Calculated properties

formula  space group  method  result  experiment
tetragonal PbTiO$_3$  -  HSE06  calculated minimum direct band gap 3.98 eV; calculated E$_g$ (with SOC) 3.05 eV  -
YV$_3$O$_9$  #15  HSE06  calculated minimum direct band gap 4.42 eV; D$_{calc}$ 2.66 g/cm^3; decomposition energy ΔE$_d$ (compound minus competing phases) -12 meV atom⁻¹  -
Sc(SeO$_3$)Cl  #62  HSE06  calculated minimum direct band gap 5.58 eV  -
Sr$_2$CuGaO$_3$S  #129  HSE06  calculated minimum direct band gap 2.04 eV; calculated E$_g$ (with SOC) 2.03 eV  band gap = 2.43 eV (powder, diffuse reflectance)
Bi$_3$InS$_6$  #11  HSE06  calculated minimum direct band gap 1.89 eV; calculated E$_g$ (with SOC) 1.36 eV  -
BaTeO$_3$  #11  HSE06  calculated minimum direct band gap 3.90 eV; calculated E$_g$ (with SOC) 3.89 eV  smallest direct gap = 3.8 eV (powder, diffuse reflectance), optical gap = 3.8 eV (from a Tauc plot for direct transitions, at an unstated temperature, by diffuse reflectance, on a powder)
orthorhombic SrPbO$_3$  -  HSE06  calculated minimum direct band gap 1.42 eV; calculated E$_g$ (with SOC) 1.40 eV  band gap = 1.76 eV (optical)
PdV$_2$O$_6$  #15  r2SCANh  calculated minimum direct band gap 1.68 eV; calculated E$_g$ (with SOC) 1.66 eV; D$_{calc}$ 4.05 g/cm^3; decomposition energy ΔE$_d$ (compound minus competing phases) 19 meV atom⁻¹  -
BaGe$_2$O$_5$  #64  HSE06  calculated minimum direct band gap 3.96 eV; D$_{calc}$ 6.12 g/cm^3; decomposition energy ΔE$_d$ (compound minus competing phases) 59 meV atom⁻¹  -
Mg2Mn2Nb2O9  P-3c1  HSE06  calculated minimum direct band gap 3.80 eV  -
IrSiTe  #61  r2SCAN  calculated minimum direct band gap 0.60 eV  -
HgZn$_2$Te$_3$  #9  r2SCAN+rVV10  calculated minimum direct band gap 0.97 eV  -
wurtzite-kesterite Cu$_2$ZnSiSe$_4$  -  HSE06  calculated minimum direct band gap 2.07 eV; calculated E$_g$ (with SOC) 1.98 eV  band gap = 2.22 eV (wurtz-kesterite, direct)
CuMg$_5$O$_6$  #12  r2SCAN+U+rVV10  calculated minimum direct band gap 1.98 eV  -
Cu$_2$SiTe$_3$  #9  HSE06  calculated minimum direct band gap 1.06 eV; calculated E$_g$ (with SOC) 0.82 eV; D$_{calc}$ 5.66 g/cm^3; decomposition energy ΔE$_d$ (compound minus competing phases) -5 meV atom⁻¹  Cu2SiTe3 (cubic, F-43m): density = 5.69 g/cm³ (calculated from X-ray cell)
AgCuHgSiS4  I-4  HSE06  calculated minimum direct band gap 1.46 eV  -